First-principles data

crystal; space group; system; functional; remark; result; lab value
Ga3SbAs2; P3m1, #156; -; DFT (PBE); -; "a-axis lattice constant 4.188 Å; c lattice constant 10.26 Å; crystal density 5.123 g/cm3; average nearest-neighbor distance 2.525 Å; closest atom–atom distance 2.492 Å"; -
Au2O3; Fdd2, #43; (010) surface, 9.6-Å-thick slab; SevenNet-0 (machine-learned potential); -; E_surf 0.7 J m⁻²; -
Ge2BiSbTe5; Cm, #8; (010) surface, 12.1-Å-thick slab; hybrid DFT (HSE06); -; E_vac − E_VBM 4.9 eV; -
SnNbSeS3; Pm, #6; -; MACE-MPA-0 (machine-learned potential); doubtful: it includes the strain energy of another functional's geometry; energy relative to the composition-weighted average of NbSnS4 and NbSnSe4 in their P2/m forms -9.754 meV per atom; -
RhSi; P21/c, #14; (010) surface, 9.2-Å-thick slab; PW91; doubtful: it includes the strain energy of another functional's geometry; E_surf 1.7 J m⁻²; -
HgAl2S4; P-42m; Cl substituting for S, 25% Cl; DFT (PBE); -; "a-axis lattice constant 5.176 Å; c lattice constant 7.217 Å; doped-site bond distance d_avg, averaged over the 3 nearest neighbours 2.752 Å; relative change in volume per atom 18.86 %"; -
L12 NiFe3; -; (111) surface, 8.1-Å-thick slab; revPBE; -; "density of states within about 0.2 eV of the Fermi energy 1.224 states/eV per atom; DOS spin polarization near EF -28.27 %; highest spin magnetic moment among all atomic sites 2.676 μB"; -
NaSbSeTe; R3m; -; SCAN; -; calculated bandgap energy 1.0 eV; -
InAlSc4N6; Pm, #6; -; DFT (LDA); -; "directionally averaged hole effective mass (harmonic mean) 0.629 m_e; energy relative to the composition-weighted average of Sc2InN3 and Sc2AlN3 in their P21/m forms 27.88 meV per atom"; -
ordered In0.2Al0.8Sb; Imm2, #44; (100) surface, 6.7-Å-thick slab; vdW-DF-cx; doubtful: it includes the strain energy of another functional's geometry; E_surf 0.7 J m⁻²; -
AlYGaScN4; Pm, #6; -; DFT (r2SCAN); -; "crystal density 4.478 g/cm3; average nearest-neighbor distance 1.972 Å; a-axis lattice constant 5.135 Å; lattice constant b 3.402 Å; c lattice constant 6.084 Å; conventional-cell β 90.02 degrees"; -
STAS (Sr3Al3Si2TaO14); -; neutral O interstitial, supercell of 46 atoms; HSE06@PBE; -; "calculated widest gap in the density of states around EF 6.570 eV; calculated energy gap between occupied and unoccupied states 6.570 eV"; -
fergusonite YNbO4; C2/c; N substituting for O (4-fold site), 12.5% N; DFT (r2SCAN); -; "a-axis lattice constant 7.046 Å; lattice constant b 11.03 Å; c lattice constant 5.056 Å; ⟨dNN⟩ at the dopant site 1.985 Å; relative change in volume per atom 1.371 %"; -
Ni2Fe3; C2/m, #12; -; EAM (force field); without LO-TO splitting; highest Γ-point phonon frequency 426 cm^-1; -
ordered Mg0.75Zn0.25O; R-3m, #166; (11-20) surface, 7.5-Å-thick slab; hybrid DFT (HSE06); -; E_vac − E_VBM 5.6 eV; -
BiSbS3; C2/m, #12; atomically thin sheet, 1 ML; r²SCAN+D3(BJ); -; E_vac − E_VBM 6.0 eV; -
CdGeP2; R3m; (11-20) surface, 4.0 Å film; DFT (PBEsol); -; E_surf 0.4 J m⁻²; -
ordered In0.5Al0.5P0.5As0.5; P3m1, #156; (11-20) surface, 6.1-Å-thick slab; DFT (PBEsol); -; E_vac − E_VBM 5.5 eV; -
Co2Al5; C2/m; (100) surface, 11.1 Å film; DFT (PBE); -; density of states within about 0.2 eV of the Fermi energy 0.540 states/eV per atom; -
WMo2; P-3m1; -; r²SCAN+rVV10; -; "density of states within about 0.2 eV of the Fermi energy 0.499 states/eV per atom; mean Fermi velocity ⟨vF⟩ 8.035 10⁵ m/s"; -
BiSbTe3; P2/m, #10; -; DFT (LDA); doubtful: it includes the strain energy of another functional's geometry; enthalpy of formation -0.1 eV per atom; -
ordered Mg0.2Hg0.8Te; I-4m2, #119; (100) surface, 6.9-Å-thick slab; r²SCAN+rVV10; -; E_vac − E_VBM 5.1 eV; -
MgGeO3; Cm, #8; substitutional Ga impurity at the Ge site (6-fold site), x_Ga = 25%; PBE+D3(BJ); -; net spin magnetization integrated over the cell 1 μB; -
trirutile Ta2FeO6; -; (100) surface, 9.6-Å-thick slab; AM05; -; highest spin magnetic moment among all atomic sites 3.634 μB; -
ordered Zr0.5Ti0.5SeTe; Pm, #6; atomically thin sheet, 1 ML; DFT (LDA); -; enthalpy of formation -1.0 eV per atom; -
GaTe; -; neutral Ga vacancy in a sheet, 36-atom cell; DFT (PBEsol); -; "thickness d from the bottommost to the topmost atom 5.152 Å; average outward relaxation of the first-neighbor shell around the defect -0.652 Å; largest displacement of a host atom 1.628 Å"; -
VW2Si6; C2/m; -; DFT (r2SCAN); -; density of states within about 0.4 eV of the Fermi energy 0.262 states/eV per atom; -
wurtzite CdTe; -; (11-20) surface, 9.3-Å-thick slab; HSE06@PBE; -; calculated bandgap energy 2.2 eV; CdTe (P63mc): band gap 1.47 eV (film, UV-Vis absorption)
ordered Ba0.5Sr0.5TaO3; P4/mmm, #123; substitutional N impurity at the O site (site 1 of 3), x_N = 16.7%; DFT (PBE); doubtful; density of states within about 0.4 eV of the Fermi energy 0.193 states/eV per atom; -
hexagonal La2O2S; -; neutral La monovacancy, vs. pure elements, 30 atoms/cell; DFT (PBEsol); -; formation enthalpy 12.4 eV; -
SiC; P3m1, #156; -; hybrid DFT (HSE06); -; calculated bandgap energy 1.5 eV; SiC (4H, P63mc): band gap 3.2 eV (scanning tunnelling spectroscopy)
ZrCrN2; P4/mmm, #123; -; MACE-MPA-0 (machine-learned potential); -; enthalpy of formation -1.0 eV per atom; -